First-principles data

Calculations on Zn4PS2Br (I-42m) with HSE06 hybrid DFT yield a computed direct band gap of 2.71 eV, a computed SOC-corrected band gap of 2.66 eV, a D_calc of 4.17 g cm⁻³ and a signed distance to the hull of all other phases (positive above) of 22 meV per atom.

Calculations on AgCaSF (Pcca) with HSE06 hybrid DFT yield a computed direct band gap of 3.26 eV and a computed SOC-corrected band gap of 3.26 eV.

Calculations on GaAs (Pnma) with HSE06 hybrid DFT yield a computed direct band gap of 0.88 eV and a computed SOC-corrected band gap of 0.85 eV. Experimentally, GaAs (F-43m) has a band gap of 1.43 eV (bulk). Experimentally, GaAs (sphalerite, F-43m) has a band gap of 1.43 eV (at Γ).

Calculations on NaSnP (P63mc) with r2SCAN meta-GGA yield a computed direct band gap of 1.54 eV.

Calculations on CaB3N4H (P21/c) with HSE06 hybrid DFT yield a computed direct band gap of 4.59 eV.

With HSE06+D3, we obtain for Pb2UO5 (Immm) a computed direct band gap of 3.22 eV, a computed SOC-corrected band gap of 2.99 eV, a D_calc of 9.48 g cm⁻³ and a signed distance to the hull of all other phases (positive above) of 22 meV per atom.

Calculations on Mo4Zn2CuRb3O16 (I-42d) with HSE06 hybrid DFT yield a computed direct band gap of 3.28 eV.

Calculations on Sr2Si3O8 (P21/c) with HSE06 hybrid DFT yield a computed direct band gap of 6.21 eV.

Calculations on LiF (Pnma) with HSE06 hybrid DFT yield a computed direct band gap of 9.74 eV. In the lab, LiF (Fm-3m) shows a band gap of 14.0 eV.

With HSE06 hybrid DFT, we obtain for LiNaS (Pnma) a computed direct band gap of 4.35 eV.

With HSE06 hybrid DFT, we obtain for AlGa2N3 (Cmc2_1) a computed direct band gap of 3.94 eV. Experiment gives AlGa2N3 (alloy, P63mc) a band gap of 4.09 eV (film, photoluminescence peak).

With HSE06 hybrid DFT, we obtain for InScCu2Ba3O5Te2 (C2/m) a computed direct band gap of 1.62 eV, a computed SOC-corrected band gap of 1.40 eV, a D_calc of 6.48 g cm⁻³ and a signed distance to the hull of all other phases (positive above) of -6 meV per atom.

Calculations on ordered SiTe0.5Se1.5 (P4_2nm) with HSE06 hybrid DFT yield a computed direct band gap of 1.45 eV.

With HSE06 hybrid DFT, we obtain for VAlAc2O6 (Fm-3m) a computed direct band gap of 2.68 eV, a D_calc of 8.75 g cm⁻³ and a signed distance to the hull of all other phases (positive above) of 6 meV per atom.

Calculations on Na4CuAgSb2 (Pmma) with HSE06 hybrid DFT yield a computed direct band gap of 1.01 eV and a computed SOC-corrected band gap of 0.98 eV.

Calculations on Bi2MnTeO14Se2 (P-31c) with HSE06 hybrid DFT yield a computed direct band gap of 3.16 eV and a computed SOC-corrected band gap of 3.15 eV.

With HSE06 hybrid DFT, we obtain for Y2CaTe4 (Pnma) a computed direct band gap of 2.14 eV.

With HSE06 hybrid DFT, we obtain for Cu2Ba3NaSe3F3 (Pmmn) a computed direct band gap of 2.70 eV, a computed SOC-corrected band gap of 2.66 eV, a D_calc of 5.41 g cm⁻³ and a signed distance to the hull of all other phases (positive above) of 35 meV per atom.

With HSE06 hybrid DFT, we obtain for Zn2Ti3O8 (P1) a computed direct band gap of 4.36 eV, a D_calc of 4.50 g cm⁻³ and a signed distance to the hull of all other phases (positive above) of 27 meV per atom. In experiments on ZnTi1.5O4 (alloy, spinel, Fd-3m), the density is 4.52 g/cm³ (X-ray density).

With HSE06 hybrid DFT, we obtain for BaSi2O5 (P2_1/c) a computed direct band gap of 6.56 eV.

Calculations on CdLi2GeO4 (Pc) with SCAN yield a computed direct band gap of 2.99 eV.

Calculations on Hg2CaO2 (C2/m) with HSE06 hybrid DFT yield a computed direct band gap of 2.48 eV.

With HSE06 hybrid DFT, we obtain for Mo2KO4 (C2/c) a computed direct band gap of 0.95 eV.

With HSE06 hybrid DFT, we obtain for GaCsTe2 (I4/mcm) a computed direct band gap of 2.19 eV.

Calculations on Y2TeSe2 (R-3m) with r2SCAN meta-GGA yield a computed direct band gap of 2.86 eV.

Calculations on V5Na3O14 (P31m) with HSE06 hybrid DFT yield a computed direct band gap of 3.70 eV.

With HSE06 hybrid DFT, we obtain for TaTiRhMg2O8 (C2) a computed direct band gap of 3.42 eV, a D_calc of 5.75 g cm⁻³ and a signed distance to the hull of all other phases (positive above) of 54 meV per atom.

Calculations on Ge3N4 (I-43d) with HSE06 hybrid DFT yield a computed direct band gap of 3.50 eV, a D_calc of 5.79 g cm⁻³ and a signed distance to the hull of all other phases (positive above) of 65 meV per atom. In the lab, Ge3N4 (rhombohedral, R-3) shows a density of 5.25 g/cm³ (pycnometry).

With r2SCAN+rVV10, we obtain for Zr2N2Po (P21/m) a computed direct band gap of 0.82 eV.

Calculations on SnBa3S5 (P4/ncc) with r2SCAN meta-GGA yield a computed direct band gap of 2.45 eV and a computed SOC-corrected band gap of 2.43 eV.

Calculations on ZrCuCsTe3 (Cmcm) with HSE06 hybrid DFT yield a computed direct band gap of 0.26 eV and a computed SOC-corrected band gap of 0.00 eV.

With HSE06 hybrid DFT, we obtain for Rb2PbBr4 (Pbca) a computed direct band gap of 3.39 eV and a computed SOC-corrected band gap of 2.73 eV.